Simulation summary

Formula & Space group & Case & measured & Method & Remark & Average volume per atom [A^3/atom] \\
\hline
TaNbP₂O₁₀ & No. 38 & - & - & HISS & - & 13.3 \\
magnesium metastannate & No. 11 & -2.4% uniaxial strain along [010] & - & rigid-ion Morse (force field) & - & 12.9 \\
Cd₂AlIn₃O₈ & No. 166 & - & - & r²SCAN & - & 13.0 \\
AlB2P2As & I-4m2 & +1% biaxial strain in the (001) plane & - & r²SCAN & - & 15.3 \\
Sc2BiO2 & I4/mmm & - & - & GGA-PBEsol & - & 16.7 \\
MnPtNi₄ & No. 65 & +0.75% uniaxial strain along [100] & - & HSE12s & - & 13.5 \\
arsenic trisulfide & No. 62 & - & As2S3 (P21/c): volume 23.38 Å³/atom (diffraction) & rVV10 & - & 22.7 \\
PdIr₂Si₂ & No. 164 & - & - & HSE06 & - & 14.3 \\
WPt₅ & No. 189 & +2% uniaxial strain along [1-100] & - & GGA-PBEsol & - & 15.1 \\
LiAuP₂ & No. 8 & - & - & GGA-PBEsol & - & 18.1 \\
Co2HfSi2 & I4/mmm & +1.5% biaxial strain in the (100) plane & - & r²SCAN & - & 13.3 \\
SnGe & C2/m & at 6 GPa & - & r²SCAN+rVV10 & - & 26.0 \\
YZrIn & No. 107 & - & - & HSE06 & - & 25.6 \\
Bi2Ge2O7 & C2/m & - & - & MACE-MPA-0 (machine-learned potential) & - & 15.5 \\
SrPAs & No. 63 & - & - & GGA-PBEsol & - & 23.2 \\
4H-GeC & P63mc & - & - & GFN1-xTB (tight binding) & - & 12.4 \\
Ga2Al5P4Sb3 & R3m & - & - & LDA & - & 23.3 \\
La₆WO₁₂ & No. 148 & - & - & HSE06 & - & 15.9 \\
Cu₃SbS₄ & No. 215 & - & Cu3SbS4 (I-42m): volume 19.55 Å³/atom (diffraction) & r²SCAN+D4 & - & 19.1 \\
PbGe9 & I-4m2 & - & - & optPBE-vdW & - & 26.0 \\
HfTi₅Mo₂Ga₄ & No. 12 & +1.6% biaxial strain in the (001) plane & - & GGA-PBEsol & - & 16.0 \\
Ru₂Cu₂Co & No. 71 & - & - & GGA-PBEsol & - & 12.0 \\
TiCu2Al & P4/mmm & - & TiCu2Al (Fm-3m): volume 13.66 Å³/atom (diffraction) & HSE06 & - & 13.9 \\
RuGe & No. 221 & - & - & LDA & - & 13.2 \\
LiCo₂GaO₄ & No. 121 & - & - & r²SCAN & not the ground state & 11.3 \\
CuNiSb₂ & No. 164 & - & volume 18.26 Å³/atom (diffraction) & GGA-PBEsol & - & 17.9 \\
Ca₃Sn₂PbTe₆ & No. 12 & - & - & N12 & - & 32.0 \\
Ti₂MoRu & No. 225 & - & - & HSE06 & - & 14.7 \\
α′-Ag₃In & - & +1% uniaxial strain along [111] & unstrained Ag3In (Pm-3m): volume 17.79 Å³/atom (diffraction) & GGA-PBEsol & doubtful: the k-mesh, or the interpolation on it, may be too coarse & 17.8 \\
YCu₅Te & No. 123 & - & - & GGA-PBEsol & doubtful: two programs disagree under PBEsol & 16.9 \\
CsCl₃ & No. 166 & - & - & HSE06 & - & 34.1 \\
silicon carbide & No. 58 & at 9 GPa & SiC (24-layer polytype, R3m) at ambient pressure: volume 10.37 Å³/atom (diffraction) & PET-OMAD-S (machine-learned potential) & - & 10.3 \\